Al2PSb in P-4m2 (at 1 GPa) was studied in PBE+D3, where its directional harmonic mean hole mass ⟨1/m$_h$*⟩⁻¹ equals 0.241 m_0.
AlNbO4 in C2/c was studied in GGA-PBEsol (remark: without LO-TO splitting), where its top zone-centre optical mode equals 780 1/cm.
Within PET-MAD-S 1.6+D3(BJ) (machine-learned potential), BaMg$_2$P$_2$ in P$\bar{3}$m1, trigonal is found to have a volume per atom of 25 A^3/atom.
In the lab, CsI (CsCl type, Pm-3m) shows a shear modulus of 7.37 GPa (286 K, Hill average from single-crystal constants, ultrasonic pulse). In the lab, CsI (cubic, Pm-3m) shows a Young's modulus of 18 GPa (293 K, polycrystal average from single-crystal data). CsI in Fm$\bar{3}$m, cubic was studied in GGA-PBEsol, where its directional harmonic mean hole mass ⟨1/m$_h$*⟩⁻¹ equals 1.123 m_0, its Voigt–Reuss–Hill shear modulus equals 4.45 GPa, its Hill Young's modulus E$_H$ equals 11.64 GPa, its C$_{11}$ equals 24.97 GPa and its C$_{12}$ equals 2.59 GPa.
In the lab, C (Fd-3m) shows a shear modulus of 532.23 GPa (cubic, 298 K), a Young's modulus of 1200 GPa (diamond, 298 K), a C11 of 1076 GPa (diamond, single crystal, 298 K, adiabatic), a C12 of 124.8 GPa (diamond, single crystal, 13C isotope (99.2%)) and a C44 of 576 GPa (cubic, single crystal). C in Fd-3m was studied in LDA, where its Voigt–Reuss–Hill shear modulus equals 543.8 GPa, its Hill Young's modulus E$_H$ equals 1173 GPa, its C$_{11}$ equals 1100 GPa, its C$_{12}$ equals 145.2 GPa, its C$_{44}$ equals 593.0 GPa and its ω$_{max}$(Γ) of the simulation cell equals 1322 1/cm.
Experimentally, unstrained SiC (2H, P63mc) has a band gap of 3.2 eV. Within HSE06@PBE, wurtzite SiC (-1% (10$\bar{1}$0) biaxial strain) is found to have a calculated energy gap of 3.2 eV.
Experimentally, unstrained Al (Fm-3m) has a plasma energy of 14.9 eV and a product of resistivity and mean free path of 7.6 10⁻¹⁶ Ω m² (single crystal, by Fuchs' model, residual resistivity against thickness). fcc Al (-0.5% [110] uniaxial strain) was studied in GGA-PBE, where its near-Fermi-level density of states (DOS, window half-width ≈ 0.2 eV) equals 0.381 states/eV per atom, its mean carrier speed at the Fermi energy equals 14.91 10⁵ m/s, its direction-averaged Drude plasma frequency equals 12.44 eV and its directionally averaged resistivity–mean free path product equals 5.028 10⁻¹⁶ Ω m².
Within GGA-PBEsol, RuCoNiAl$_3$ in P4mm, tetragonal is found to have a heat of formation of -0.7 eV per atom.
Within r²SCAN, LiAg$_2$Si in Fm$\bar{3}$m, cubic is found to have a volume per atom of 15 A^3/atom.
Within GGA-PBEsol, TiRu$_2$ in I4/mcm, tetragonal is found to have a volume per atom of 14 A^3/atom.
K$_3$P in Fm$\bar{3}$m, cubic was studied in SevenNet-l3i5 (machine-learned potential), where its volume per atom equals 32 A^3/atom.
Within GGA-PBEsol, MgHgS$_2$ in P$\bar{4}$m2, tetragonal is found to have a volume per atom of 24 A^3/atom.